Calculated properties

GaAl₂AsSb₂ [P3m1, trigonal], -1.5% equibiaxial strain in (0001) / LDA (remark: without LO-TO splitting) / highest-frequency Γ mode without LO–TO splitting 365 cm^-1
Sr3Ti2ZrO9 [P4/mmm], at 4 GPa / revPBE+U / calculated smallest direct gap 2.473 eV
ordered Ta₀.₅Nb₀.₅C [R3̄m, rhombohedral], +3% equibiaxial strain in (0001) / PET-MAD-S 1.6 (machine-learned potential) / lowest zone-center optical phonon frequency (negative if imaginary) 85.30 cm^-1
RuVO₄ [P2₁/c, monoclinic], +1% equibiaxial strain in (001) / PET-OMAD-S (machine-learned potential) / E_strained − E_unstrained 2.603 meV per atom / mean biaxial stress (tension positive) 4.649 GPa
CuSe (cupric selenide) [P4₂/mmc, tetragonal] / r2SCAN / V/N 21 A^3/atom; vs expt.: CuSe (P63/mmc): volume = 19.31 Å³/atom (diffraction)
ordered GaP₀.₆As₀.₄ [Imm2, orthorhombic] / GFN1-xTB (tight binding) / bulk elastic modulus 64 GPa
CdSnGe2O7 [C2], +2% uniaxial strain along [100], other dimensions held / PBEsol / electron effective mass m* 0.23 mₑ
Ge₂N₂O [Cmc2₁, orthorhombic] / PBE0@PBE / calculated E_gap 5.1 eV
BaFCl [P4/nmm, tetragonal] / LDA / second-order elastic constant C33 77.00 GPa / second-order elastic constant C44 21.64 GPa / Poisson's ratio (Voigt–Reuss–Hill average) 0.324 / polycrystalline longitudinal elastic wave velocity vl 4.204 km/s / transverse sound velocity vt of the polycrystalline aggregate 2.147 km/s / ΘD (elastic) 255.8 K; vs expt.: C33 = 65.6 GPa (sound velocities), C44 = 20.4 GPa (sound velocities)
Fe₃Rh₃AsP₂ [Pm, monoclinic], under uniaxial strain of +2.25% in the [010] direction / PBEsol / N(E) within ~0.2 eV of EF 0.708 states/eV per atom / spin polarization around the Fermi energy -75.66 % / largest atomic spin magnetic moment 2.420 Bohr magnetons
ordered Cd₀.₂₅Hg₀.₇₅Se₀.₂₅Te₀.₇₅ [Pmm2, orthorhombic] / RPBE / calculated E_gap 0.0 eV
Fe3Co [P4/mmm] / PBE / V/N 12 A^3/atom